Computed values

According to BEEF-vdW, CsRhS2 (R3m) has a volume of 23 Å³/atom.
Experiment gives unstrained S (Fddd) a volume of 25.32 Å³/atom (diffraction). At the PET-OMat-S+D3(BJ) (machine-learned potential) level, elemental sulfur (P3221) (+1% [0001] uniaxial strain) shows a volume of 24 Å³/atom.